Computed values

compound	space group	case	experimental value	method	remark	volume [Å³/atom]
CdTa2O6	C2/m	-	-	MACE-MPA-0 (machine-learned potential)	-	14
ordered Sn0.25Ge0.75	R3m, no. 160	+0.5% biaxial strain in the (0001) plane	-	PBEsol	-	26
hcp Hf	-	+0.5% biaxial strain in the (10-10) plane	unstrained Hf (P63/mmc): volume = 22.35 Å³/atom (diffraction)	PET-MAD-S 1.6 (machine-learned potential)	-	23
YSbV2O8	I-4m2, no. 119	-	-	LDA	-	13
AlSe	R-3m, no. 166	-	-	HSE06+D3(BJ)	-	24
InRh4TiMg2	P4/mmm, no. 123	-	-	SCAN+rVV10	-	15
HgTe	F-43m, no. 216	-	volume = 33.85 Å³/atom (diffraction)	PBEsol	-	34
CuAuZr4	Cmmm, no. 65	-	-	optPBE-vdW	-	21
NiSrSi	P4/nmm, no. 129	+1% biaxial strain in the (001) plane	-	CHGNet 0.3.0 (machine-learned potential)	doubtful: it relaxed to a cell whose proportions differ from the given one's by over 8%	23
VAlO4	F-43m, no. 216	at 1.5 GPa	-	HSE06	-	20
Be2MgSeS2	Cc, no. 9	+2.4% uniaxial strain along [001]	-	r2SCAN	-	18
Zr3MgN	Pmmm, no. 47	-	-	HSE06	-	19
ordered In0.5Ga0.5P0.75As0.25	R3m, no. 160	-	-	r2SCAN	-	24
Al2CuRh	P63mc, no. 186	-	-	r2SCAN	-	14
MgPb2SnS4	P2/m	+1.2% uniaxial strain along [100]	-	HSE06	-	24
Ti3Zr2HfN6	C2/m, no. 12	-	-	r²SCAN+rVV10	-	11
Cd3Zn2STe4	Cm	-	-	HSE06	-	31
Ni2Rh3	C2/m, no. 12	-	-	PBEsol	-	12
RhV	Cmmm, no. 65	-	RhV (P4/mmm): volume = 13.58 Å³/atom (diffraction)	PBEsol	-	13
ordered Hf0.75Zr0.25Se2	P-3m1, no. 164	at 1 GPa	-	r²SCAN+rVV10	-	25
ZrLaSi3	P63/mmc, no. 194	-	-	PET-OMAD-S (machine-learned potential)	-	20
Na2CdGeSe4	I-42m	-	-	PBEsol	-	24
ZrCaO3	R3c, no. 161	-	ZrCaO3 (Pm-3m): volume = 12.99 Å³/atom (diffraction)	SevenNet-0+D3(BJ) (machine-learned potential)	-	13
ZrCa2GeN4	P2/m, no. 10	at 4 GPa	-	PBEsol	-	12